According to rVV10, ordered AlTe0.5Se0.25S0.25 (#160) has a calculated band gap of 0.94 eV.

At the OFR2 level, Mg3AlGaSe6 (#160) shows an energy of formation of -0.96 eV/atom.

At the HSE06 hybrid DFT level, orthorhombic barium disilicide (#62) shows a calculated band gap of 1.35 eV. In the lab, it shows a band gap of 1.3 eV.

At the AM05 level, Ca3SnSe4 (P4/mmm) (at 0.5 GPa) shows a volume of 25.7 Å³/atom.

At the r2SCAN+rVV10 level, L12 TaRh3 (Pm-3m) (-2.4% uniaxial strain along [001]) shows a volume of 14.3 Å³/atom. Experimentally, unstrained TaRh3 (Pm-3m) has a volume of 14.38 Å³/atom (diffraction).

At the non-SCC DFTB (tight binding) level, w-BN (P63mc) (-4.5% uniaxial strain along [11-20]) shows an energy relative to the unstrained cell of 31.65 meV/atom and a uniaxial stress, positive in tension of -37.76 GPa.

At the DFT (PBEsol) level, orthorhombic lanthanum scandate (#62) (+0.8% biaxial strain in the (001) plane) shows a lowest optical phonon at the zone centre (negative if imaginary) of 89.82 cm⁻¹, a mean electronic relative permittivity of 5.067 and a long-wavelength refractive index (mean over directions) of 2.251. In the lab, LaScO3 (Pnma) shows a refractive index of 2.15 (film, ellipsometry at 400 nm).

According to RPA@r2SCAN, Mg2SSe (P3m1) has an energy of formation of -1.65 eV/atom.

According to DFT (PBEsol), Pd3Au3Cu3InSn2 (P-1) has a bulk modulus of 151 GPa.

At the r2SCAN meta-GGA level, Cd5PbSe6 (#12) shows an energy of formation of -0.67 eV/atom.

At the HSE06 hybrid DFT level, Sr8RuIr3 (Pm-3m) (-1% uniaxial strain along [111]) shows a density of states within about 0.4 eV of the Fermi level of 0.602 states/eV per atom, an energy relative to the unstrained cell of 0.133 meV/atom and a uniaxial stress, positive in tension of -0.161 GPa.

According to PBEsol+D3(BJ), ordered MgSe0.4Te0.6 (#119) has an energy of formation of -0.91 eV/atom.

According to r2SCAN meta-GGA, AgMnO2 (#12) (remark: not the ground state) has a lattice constant a of 5.573 Å, a lattice constant b of 2.896 Å, a lattice constant c of 6.344 Å, a density of 6.452 g/cm³, a mean distance to the nearest neighbour of 1.971 Å and a β of the conventional cell of 101.7 °.

At the HSE06 hybrid DFT level, ordered In0.5GaAl0.5O3 (#148) shows a calculated band gap of 4.44 eV.

According to r2SCAN meta-GGA, Ru3Al5 (Amm2) has a density of 6.430 g/cm³, a mean distance to the nearest neighbour of 2.561 Å, a lattice constant a of 2.974 Å, a lattice constant b of 7.088 Å, a lattice constant c of 10.73 Å and a mean distance from the Ru site to its 12 nearest neighbours of 2.720 Å.

At the r2SCAN meta-GGA level, MgTi2Pt2 (Immm) shows a density of 10.03 g/cm³, a mean distance to the nearest neighbour of 2.608 Å, a lattice constant a of 4.386 Å, a lattice constant b of 5.512 Å, a lattice constant c of 6.987 Å and a mean distance from the Ti site to its 11 nearest neighbours of 2.874 Å.

At the rVV10 level, Ni5AsTe2 (#139) shows an energy of formation of -0.12 eV/atom.

According to HSE06+D3(BJ), NbSn3S8 (#164) has a density of states within about 0.4 eV of the Fermi level of 0.254 states/eV per atom.

According to rigid-ion Morse (force field), BaSr2O3 (#71) (remark: without LO-TO splitting) has a top optical phonon of 410 cm-1.

According to HSE06+D3(BJ), ordered TaMoS3.5Se0.5 (#156) has a calculated band gap of 0.00 eV.

At the r2SCAN+SOC level, ordered Ca0.2Ba0.8Se0.6S0.4 (#8) shows a calculated band gap of 2.35 eV.

At the HISS+SOC level, AgGaAl5 (#123) shows a calculated band gap of 0.00 eV.

According to r2SCAN+rVV10, LiTcCl6 (#12) has a lowest optical phonon at the zone centre (negative if imaginary) of 66.54 cm⁻¹.

According to DFT (PBEsol), TiRh2Al3 (#6) has a lowest optical phonon at the zone centre (negative if imaginary) of 105.1 cm⁻¹, an electron-phonon coupling constant λ of 0.419 and an electrons' mean free path at 300 K of 3.943 nm.